{"compound": "orthorhombic perovskite SmFeO₃", "system": "structure optimized with r2SCAN+U", "method": "hybrid DFT (HSE06)", "remark": "4f levels left out", "calculated band gap [eV]": 3.61, "observed": "optical gap = 2.06 eV"}
{"compound": "Cr₃B₄", "space_group": "#71", "method": "MS2", "net moment [μB/atom]": 0.32}
{"compound": "MgGa₂S₄", "space_group": "#15", "method": "DFT (r2SCAN)", "static permittivity": 9.3}
{"compound": "chalcopyrite LiGaTe2", "space_group": "I-42d", "method": "LAK", "volume [Å³/atom]": 31.8}
{"compound": "CrF₂", "space_group": "#14", "method": "r²SCANh", "calculated band gap [eV]": 3.15}
{"compound": "TaCl₃", "space_group": "#12", "method": "DFT (PBE)", "lattice constant a [Å]": 6.274, "lattice constant b [Å]": 9.914, "lattice constant c [Å]": 7.217, "cell angle β [degrees]": 102.16}
{"compound": "CdCl2-type NiI₂", "space_group": "#166", "system": "at the r2SCAN+U+rVV10 geometry", "method": "r²SCAN+U+rVV10 with independent particles and HSE06's gap, at long wavelengths", "refractive index": 2.39, "birefringence": 0.0937}
{"compound": "gamma'-MoC", "method": "vdW-DF3-opt2", "bulk modulus [GPa]": 345}
{"compound": "tetragonal BiOI", "space_group": "#129", "method": "PBE+D3", "highest phonon at Γ with LO-TO splitting [cm⁻¹]": 475}
{"compound": "alpha-Li₃BO₃", "method": "revPBE", "static permittivity": 7.8, "observed": "static permittivity = 5 (ceramic, microwave frequency)"}
{"compound": "YIG (Y₃Fe₅O₁₂)", "method": "B3LYP", "lattice constant a [Å]": 12.469, "observed": "a = 12.38 Å (garnet, 298 K)"}
{"compound": "C15 HfCo₂", "method": "BEEF-vdW", "volume [Å³/atom]": 13.8, "observed": "volume = 13.68 Å³/atom (diffraction)"}
{"compound": "Fe2As", "space_group": "P4/nmm", "method": "PBE+D3, Reuss's bound, as under hydrostatic pressure", "bulk modulus [GPa]": 159, "observed": "bulk modulus = 168.6 GPa (high-pressure synchrotron X-ray diffraction)"}
{"compound": "Ga2SnGeS6", "space_group": "Fdd2", "method": "optB86b-vdW", "energy of formation [eV/atom]": -0.53}
{"compound": "PbO", "space_group": "#129", "system": "r2SCAN-D4 optimized structure", "method": "DFT (r2SCAN)", "remark": "of the electrons alone, at long wavelengths", "refractive index": 2.42, "birefringence": 0.0992, "observed": "refractive index = 2.61 (litharge, average index, visible), size of the birefringence = 0.13 (litharge, at 671 nm, ordinary minus extraordinary index, Li light)"}
{"compound": "K2WO4", "space_group": "C2/m", "method": "DFT (r2SCAN)", "calculated band gap [eV]": 5.23}